1. ordered W₀.₇₅Mo₀.₂₅O₃ (#99): DFT-PBEsol lattice parameter along the a axis 5.299 Å, unit-cell parameter c 7.931 Å
2. SnGe₂SeTe₂(11-20) surface (#156), d_slab = 4.2 Å: DFT-r2SCAN surface energy σ 0.21 J/m²
3. NbYO₄ (#4): DFT-PBE bulk modulus B0 134 GPa
4. Sn (#64): DFT-PBE mean density of states in a window of roughly ±0.4 eV centred on EF 0.562 states/eV per atom
5. ordered TiSi₀.₅Ge₀.₅ (#12), neutral antisite silicon on the germanium sublattice (Si(Ge)), +2.4% biaxial epitaxial strain on (001) (ordered-phase indexing), 36-atom simulation cell: DFT-PBE avg. 1NN radial relaxation around the defect (+ outward, − inward) -0.047 Å, largest displacement of a host atom 0.366 Å
6. CdPbSSe(11-20) surface (#160), d_slab = 4.0 Å: DFT-PBEsol surface energy σ 0.20 J/m²
7. theta-Al2O3 (C2/m), (100) surface, 11.5 Å film: DFT-PBEsol electron affinity 2.60 eV [measured: Al2O3 (amorphous): electron affinity = 3 eV]
8. hafnon (HfSiO₄), (110) surface plane, d_slab = 7.0 Å: HSE06@PBE calculated Eg 5.93 eV [measured: bulk HfSiO4 (amorphous): band gap = 6.0 eV]
9. CrMoS₂Se₂ (#156), substitutional phosphorus on the sulfur site (P(S)) (next to 3 Mo), P doping level: 25%: PBE+D2 (remark: doubtful) net magnetic moment of the simulation cell (spin only) 0.309 μ_B, highest spin moment of any atom 0.105 μ_B
10. Sn₆CuAu₅ (#148): DFT-r2SCAN lattice parameter along the a axis 7.509 Å, unit-cell parameter c 16.44 Å, ρ_calc 10.93 g cm⁻³, average nearest-neighbor distance 2.751 Å, average bond length from Au to its 8 closest atoms 2.839 Å
11. wurtzite MgTe(10-10) surface, d_slab = 11.9 Å: DFT-r2SCAN electron affinity 2.99 eV
12. D03 LaMg₃: DFT-r2SCAN cell volume per atom 26.2 Å3/atom [measured: volume = 26.16 Å³/atom (diffraction)]